Compound, Space group, System, experimental value, Theory, Remark, Result
Mo₃W₄, "C2/m, No. 12", -, -, r2SCAN, -, min. internuclear distance 2.736 angstrom
CaScSe2, R-3m, -, -, mBEEF, -, electronic DOS in a window of about ±0.2 eV centered on the Fermi energy 0.491 states/eV per atom; Fermi-surface average of v_F 4.549 10⁵ m/s
γ-InSe, R3m, "Ir substituting for In (site 2 of 2), 1 in 14", "undoped InSe (R3m): band gap 1.26 eV (300 K, Photoluminescence)", HSE06, -, calculated largest energy gap near the Fermi level 1.073 eV; calculated E_gap (HOMO-LUMO) 1.073 eV; total spin magnetic moment of the cell 2 μ_B; largest atomic spin magnetic moment 1.006 μ_B
(11-20) PdMg₃ surface, "P6₃/mmc, No. 194", 11.5 Å slab, -, r2SCAN+SOC, doubtful: it includes the strain energy of another functional's geometry, surface energy γ 0.95 J m⁻²